Calculations on Ag2HgSnSe4 in I-42m with BEEF-vdW yield an average volume per atom of 30.2 Å³ per atom. In experiments on Ag2HgSnSe4 (Pmn21), the volume is 27.13 Å³/atom (diffraction).